Computed values

DFT-PBEsol predicts that BaAg2TiF8 (P2/m) (+0.75% biaxial strain in the (100) plane) has a volume of 15.8 Å^3/atom.
MACE-MPA-0 (machine-learned potential) predicts that Ca4AsP11 (P1) (-2% biaxial strain in the (100) plane) has an E$_{strain}$ of 3.612 meV atom⁻¹ and an average in-plane stress (tensile positive) of -1.313 GPa.
r2SCAN+D3(BJ)-ATM gives KN$_3$ (R$\bar{3}$m, rhombohedral) (+6.75% shear strain between [1-100] and [11-20]) an E$_{strain}$ of 1.317 meV atom⁻¹ and a τ of 0.314 GPa.
PET-OMat-S (machine-learned potential) gives Y2Sc2Ge2N (I4/mmm) (remark: without LO-TO splitting) a highest optical phonon frequency at Γ of 504 cm⁻¹.
DFT-PBEsol predicts that Sr$_2$PdCu (R3m, rhombohedral) (-3% biaxial strain in the (11-20) plane) has a volume of 29.8 Å^3/atom.
MEAM (force field) gives dhcp Pd (+1.6% uniaxial strain along [11-20]) a volume of 14.8 Å^3/atom. Measurements on unstrained Pd (Fm-3m) find a volume of 14.75 Å³/atom (diffraction).
DFT (LDA) gives NaIrSe$_2$ (P$\bar{3}$m1, trigonal) a calculated band gap of 0.71 eV.
PBEsol+U predicts that Pb2HfZrO6 (Imm2) has a CBM effective mass of 0.38 m_e.
DFT (r2SCAN) gives Al$_4$N$_2$PAs (P3m1, trigonal) (remark: without LO-TO splitting) a highest optical phonon frequency at Γ of 734 cm⁻¹.
DFT (r2SCAN) gives ZrTa$_2$NbSi$_2$ (Cm, monoclinic) an electron-phonon coupling strength λ of 0.444 and a mean free path of electrons at room temperature of 4.374 nm.
DFT-PBEsol gives AgCuMgSnTe$_4$ (I$\bar{4}$, tetragonal) a lowest Γ-point phonon frequency excluding acoustic modes (imaginary reported as negative) of 33.91 cm⁻¹.
HSE06+D3(BJ) gives Hf$_2$ZrSe$_6$ (R$\bar{3}$, rhombohedral) a formation energy from the elements of -1.54 eV/atom.
HSEsol predicts that PbTa$_2$O$_6$ (C2/m, monoclinic) (remark: without LO-TO splitting) has a highest optical phonon frequency at Γ of 863 cm⁻¹.
GW (G0W0@r2SCAN) gives ordered Cd$_{0.25}$Zn$_{0.75}$S (R3m, rhombohedral) a calculated smallest valence-to-conduction band gap at the same k-point of 2.809 eV. When Cd0.25Zn0.75S (alloy, P63mc) is measured, the band gap is 3.2 eV (film, optical absorption).
hybrid DFT (HSE06) gives Cs$_2$CdO$_2$ (I4/mmm, tetragonal) a volume of 29.1 Å^3/atom.
hybrid DFT (HSE06) gives cubic Sr2ScRuO6 (strontium scandium ruthenium oxide) (Fm-3m, cubic) (remark: not the ground state) a calculated band gap of 1.85 eV.
DFT (r2SCAN) gives MoP (P$\bar{6}$m2, hexagonal) (remark: without LO-TO splitting) a highest optical phonon frequency at Γ of 409 cm⁻¹. When MoP (P-6m2) is measured, the highest zone-centre phonon is 409 cm⁻¹ (single crystal, Raman at room temperature).
r2SCAN+D3(BJ) gives triclinic Al4TeSeS2Br4 (P1, No. 1) a formation energy from the elements of -1.23 eV/atom.
MACE-MPA-0 (machine-learned potential) predicts that Hf$_5$Mg (P4/mmm, tetragonal) has a G$_{VRH}$ of 37.64 GPa, a modulus of elasticity (Hill average) of 98.85 GPa, a C$_{11}$ of 161.0 GPa, a C$_{12}$ of 41.31 GPa, a C$_{13}$ of 73.34 GPa and a C$_{33}$ of 101.5 GPa.
DFT-PBEsol predicts that kesterite Cu$_2$ZnSnS$_4$ (-3% uniaxial strain along [001]) has an E$_{strain}$ of 2.815 meV atom⁻¹ and a stress along the uniaxial loading direction (positive for tension) of -1.501 GPa.
ωB97X predicts that Rb$_5$CuSbAs (R3m, rhombohedral) (on the lattice of Cs5CuSbAs) has a calculated band gap of 4.39 eV.
DFT-PBEsol predicts that HfV$_2$PtS$_8$ (C2/m, monoclinic) (on the lattice of HfSn2PtS8) (remark: without LO-TO splitting) has a highest optical phonon frequency at Γ of 319 cm⁻¹.
OFR2 gives ZrNiSi (Pnma, orthorhombic) a density of electronic states g(E) within roughly 0.4 eV on either side of the Fermi level of 0.472 states/eV per atom.
hybrid DFT (HSE06) predicts that InSiO$_3$ (P$\bar{3}$1m, trigonal) has a formation energy from the elements of -1.99 eV/atom.
RPA@r2SCAN gives ZrCuIn (F$\bar{4}$3m, cubic) a formation energy from the elements of -0.27 eV/atom.
DFT-PBEsol predicts that TiMoSi$_3$C$_5$ (P3m1, trigonal) has a volume of 11.3 Å^3/atom.
DFT (r2SCAN) predicts that Al$_3$P$_2$Sb (Imm2, orthorhombic) has a crystal density of 3.167 g/cm3, an average distance from each atom to its closest neighbor of 2.416 Å, a unit cell dimension a of 4.027 Å, a cell parameter along the b axis of 12.09 Å, a cell parameter along the c axis of 5.700 Å and an average distance from the Al site to the atoms in its nearest-neighbour shell of 2.437 Å.
DFT (r2SCAN) gives ε-FeSi-type NiSi (-2.4% uniaxial strain along [111]) a density of electronic states g(E) within roughly 0.2 eV on either side of the Fermi level of 0.303 states/eV per atom, an E$_{strain}$ of 4.199 meV atom⁻¹ and a stress along the uniaxial loading direction (positive for tension) of -4.600 GPa.
DFT-PBEsol predicts that MoSi2-type Ti$_2$Zn (I4/mmm, tetragonal) has a volume of 15.7 Å^3/atom.
MACE-MPA-0 (machine-learned potential) predicts that YNb$_2$Ru$_3$ (P4/mmm, tetragonal) has a volume of 17.6 Å^3/atom.
DFT-PBEsol gives Pd3NiSi2 (P-4m2) an intraband plasma energy for polarisation parallel to the basal plane of 6.629 eV, a bare c-axis plasma frequency ω$_p$,c of 5.304 eV, a ρ × λ (directional average) of 9.390 10⁻¹⁶ Ω m², a product of resistivity and electron mean free path in the ab plane of 7.895 10⁻¹⁶ Ω m² and a ρ$_{0λ}$ along c of 15.11 10⁻¹⁶ Ω m².
DFT-PBEsol predicts that Ru2CuAl3 (Cmmm) has an incompressibility of 188 GPa.